HSE06 gives Zn2SnSiAs4 [I-42m] (at 0.5 GPa) a computed smallest valence-to-conduction band gap at the same k-point of 0.771 eV.

rVV10 predicts that NbPt₂S₅Se [P3m1] has a V/N of 20.1 A^3/atom.

r²SCAN gives Al₂InBNP₃ [Cm] an average Al nearest-neighbor distance of 2.092 Å and an average In nearest-neighbor distance of 2.297 Å.

HSE06 predicts that TiTa₂SiC₄ [P3m1] has a lowest ω_opt(Γ) (< 0 if imaginary) of 66.76 cm⁻¹.

vdW-DF-cx predicts that NiPtB₂ [I4̄m2] (under 4.5 GPa pressure) has an electronic DOS in a window of about ±0.2 eV centered on the Fermi energy of 0.145 states/eV per atom.

PBEsol predicts that La3N2Se [C2/m] has an electronic DOS in a window of about ±0.4 eV centered on the Fermi energy of 0.246 states/eV per atom and an ω_max(Γ) of the simulation cell of 370.4 cm⁻¹.

HSE06 predicts that spinel zinc orthostannate has a computed energy band gap of 2.38 eV.

r²SCAN predicts that HfNb3Si2C6 [P3m1] (on the lattice of HfTi3Si2C6) has an electronic DOS in a window of about ±0.4 eV centered on the Fermi energy of 0.347 states/eV per atom.

r²SCAN gives CdPtAl₅ [P4/mmm] a formation enthalpy of -0.26 eV atom⁻¹.

PET-OMat-S (machine-learned potential) predicts that ordered Sr₀.₅Ca₀.₅Br [R3̄m] (uniaxially strained by +3% along [11̄00], zero transverse strain) (remark: without LO-TO splitting) has a highest phonon wavenumber at q = 0 (without LO–TO splitting) of 148 cm⁻¹.

r²SCAN gives CaMg₇O₈ [P3m1] a m_e* of 0.37 m_0.

PBEsol predicts that SrPb₃S₄ [Cmmm] (remark: doubtful) has a ⟨ε_∞⟩ of 12.15 and a static refractive index n(0) averaged over directions of 3.486.

PET-OMat-S (machine-learned potential) gives SrNiCuSi [R3m] a Hill-averaged shear modulus G_H of 30.34 GPa, a VRH Young's modulus of 79.49 GPa, a stiffness matrix element C11 of 164.8 GPa, a stiffness matrix element C12 of 60.20 GPa, a stiffness matrix element C13 of 30.34 GPa and a stiffness matrix element C33 of 92.43 GPa.

vdW-DF-cx gives Nb₂TiSnS₈ [P1̄] an electronic DOS in a window of about ±0.4 eV centered on the Fermi energy of 0.431 states/eV per atom.

r²SCAN predicts that OsGa₃ [P4₂/mnm] (-1.2% (001) biaxial strain) has a strain energy of 3.964 meV/atom and an average in-plane normal stress (+ tensile, − compressive) of -3.028 GPa.

r²SCAN predicts that RhPt₅ [Cmmm] (-3% (010) biaxial strain) has a computed energy band gap of 0.00 eV.

HSE06 predicts that CdB₂PbO₆ [R3̄] ((101̄0) in-plane biaxial strain of +2.4%, no out-of-plane cell relaxation) has a computed energy band gap of 2.46 eV.

r²SCAN predicts that Ag₂CdSiSe₂Te₂ [C2] has a m_e* of 0.11 m_0.

PET-OMAD-S (machine-learned potential) gives NbPtGa [F-43m] a V/N of 18.0 A^3/atom.

DD-RSH-CAM gives InGaB₂N₄ [Amm2] (+2.4% [010] uniaxial strain) a computed smallest valence-to-conduction band gap at the same k-point of 3.462 eV.

r²SCAN predicts that zinc telluride [P3m1] (remark: without LO-TO splitting) has a highest phonon wavenumber at q = 0 (without LO–TO splitting) of 202 cm⁻¹. As measured, ZnTe (F-43m) has a highest zone-centre phonon of 176.8 cm⁻¹ (inelastic neutron scattering at room temperature).

r²SCAN predicts that YNbS4 [P2/c] has a V/N of 21.8 A^3/atom.

LDA gives Ge₂STe₂Se [Cm] (remark: doubtful: it includes the strain energy of another functional's geometry) a mixing energy relative to Ge₂SSe₃ and Ge₂STe₃ in the Cm structure of 7.516 meV/atom.

PET-OMAD-S (machine-learned potential) predicts that GaB₃As₃Bi [P3m1] has an incompressibility of 101 GPa.